TM gives Mg$_2$CdZnO$_4$ (P-4m2) an atomic volume of 12.9 Å^3/atom.
GGA-PBEsol predicts that In$_3$Al$_2$P$_2$As$_3$ (R3m) has an atomic volume of 24.8 Å^3/atom.
GGA-PBEsol predicts that VSi$_2$ (Fddd) has an atomic volume of 12.4 Å^3/atom. In experiments on VSi2 (P6422), the volume is 12.82 Å³/atom (diffraction).
r²SCAN gives LaGaSi (P-6m2) (remark: doubtful: two programs disagree under PBEsol) an atomic volume of 22.5 Å^3/atom.
MS-PBEl predicts that ZrSi2 (Cmcm) has an atomic volume of 16.7 Å^3/atom. Experiment gives it a volume of 16.71 Å³/atom (diffraction).
r²SCAN predicts that BaZnIn$_3$ (I-4m2) has an atomic volume of 28.0 Å^3/atom.
r²SCAN gives In3Ga3P4Sb2 (P3m1) an atomic volume of 25.8 Å^3/atom.
HSE gives LiYTe$_2$ (P3m1) an atomic volume of 31.2 Å^3/atom.
PET-OMAD-S (machine-learned potential) gives SnHgS$_2$ (P-3m1) an atomic volume of 25.1 Å^3/atom.
r²SCAN gives Ir6SiGe (I-42m) an atomic volume of 14.0 Å^3/atom.
HSE gives CoCu$_5$ (P4/mmm) an atomic volume of 12.0 Å^3/atom.
r2SCAN+D3(BJ) gives Nb2Ru (P-3m1) (at 6 GPa) an atomic volume of 15.7 Å^3/atom.
MACE-MPA-0 (machine-learned potential) predicts that CdPt (P4/mmm) has an atomic volume of 17.5 Å^3/atom.
PET-OMAD-S (machine-learned potential) predicts that HfTiZnIn (P4mm) has an atomic volume of 17.9 Å^3/atom.
GGA-PBEsol predicts that Cu2SiS2Te (Imm2) (at 4 GPa) has an atomic volume of 18.7 Å^3/atom.
PET-OMat-S (machine-learned potential) predicts that InGa$_4$AlNP$_5$ (Cm) has an atomic volume of 20.0 Å^3/atom.
GGA-PBEsol predicts that SrCa$_3$S$_4$ (P4/mmm) has an atomic volume of 23.5 Å^3/atom.
GGA-PBEsol predicts that BaCaAuSb (F-43m) has an atomic volume of 29.6 Å^3/atom.
MACE-MPA-0 (machine-learned potential) gives Ag$_2$UO$_4$ (I4/mmm) an atomic volume of 16.3 Å^3/atom.
r2SCAN+SOC predicts that SrCuGe (P-6m2) has an atomic volume of 23.4 Å^3/atom.
GGA-PBEsol gives V$_3$C$_2$N (Immm) an atomic volume of 8.6 Å^3/atom.
SevenNet-l3i5 (machine-learned potential) gives In$_4$GaN$_4$Sb (R3m) an atomic volume of 18.2 Å^3/atom.
HSE gives Sn$_5$S$_2$Se$_3$ (I4/mmm) an atomic volume of 26.3 Å^3/atom.
MACE-MPA-0+D3(BJ) (machine-learned potential) predicts that Al$_4$Se$_3$SCl$_4$ (P1) has an atomic volume of 26.1 Å^3/atom.